Computed values

Experimentally, AgAlS2 (I-42d) has a band gap of 3.13 eV (single crystal, room-temperature gap). Within mBEEF, AgAlS2 [P63/mmc] is found to have a calculated band gap of 2.41 eV.

Within DFT-PBEsol, cubic Li$_{2}$RuZnC$_{6}$N$_{6}$ [Fm$\bar{3}$m, No. 225] is found to have a lowest optical phonon at the zone centre (negative if imaginary) of -180.7 cm⁻¹.

trigonal Si$_{3}$C [P$\bar{3}$m1, No. 164] (ε_[11$\bar{2}$0] = +2%, uniaxial) was studied in CHGNet 0.3.0 (machine-learned potential) (remark: doubtful: it relaxed to a cell whose proportions differ from the given one's by over 8%), where its lowest optical phonon at the zone centre (negative if imaginary) equals 41.83 cm⁻¹.

tetragonal ZrTaPt [P4/nmm, No. 129] was studied in EAM (force field) (remark: doubtful: it relaxed to a cell whose proportions differ from the given one's by over 8%), where its shear modulus (Hill average) equals 41.86 GPa, its Young's modulus (Hill average) equals 115.1 GPa, its elastic constant C11 equals 189.3 GPa, its elastic constant C12 equals 139.9 GPa, its elastic constant C13 equals 138.8 GPa and its elastic constant C33 equals 170.3 GPa.

tetragonal Sr$_{2}$CuInO$_{3}$S [P4/nmm, No. 129] was studied in MACE-MPA-0 (machine-learned potential) (remark: without LO-TO splitting), where its highest zone-center phonon equals 606 cm⁻¹.

tetragonal KCdCl$_{2}$Br [P4/mmm, No. 123] was studied in LDA (VWN) (remark: doubtful), where its hole mass (harmonic mean over directions) equals 0.532 m_e.

rhombohedral Lu$_{3}$S$_{2}$ [R$\bar{3}$m, No. 166] was studied in hybrid DFT (HSE06) (remark: without LO-TO splitting), where its highest zone-center phonon equals 285 cm⁻¹.

Within TM, tetragonal Be$_{5}$Se$_{2}$Te$_{3}$ [I$\bar{4}$m2, No. 119] is found to have a formation energy of -0.48 eV per atom.

Ga4AlNAs4 [R3m] was studied in DFT (LDA), where its formation energy equals -0.30 eV per atom.

Within DFT-PBEsol, rhombohedral Mg$_{3}$ZnSe$_{4}$ [R$\bar{3}$m, No. 166] (remark: without LO-TO splitting) is found to have a highest zone-center phonon of 327 cm⁻¹.

rhombohedral Zn$_{5}$S$_{4}$Te [R3m, No. 160] (under an applied pressure of 1.5 GPa) was studied in DFT-PBEsol, where its volume equals 20.4 Å³ per atom.

orthorhombic PH$_{2}$F$_{3}$ [Cmcm, No. 63] (under an applied pressure of 1.5 GPa) was studied in GLLB-SC, where its calculated smallest direct gap equals 10.66 eV.

GaTaO4 [C2/m] was studied in DFT-PBEsol, where its bulk modulus equals 189 GPa.

tetragonal La$_{6}$ZnGaIn$_{4}$ [I4/mmm, No. 139] was studied in SevenNet-l3i5 (machine-learned potential), where its elastic Debye temperature equals 126.2 K.

monoclinic ScGa$_{5}$N$_{6}$ [Cm, No. 8] was studied in hybrid DFT (HSE06), where its calculated band gap equals 3.44 eV.

Within AM05, tetragonal WMnCoGa [I4/mmm, No. 139] is found to have a volume of 12.3 Å³ per atom.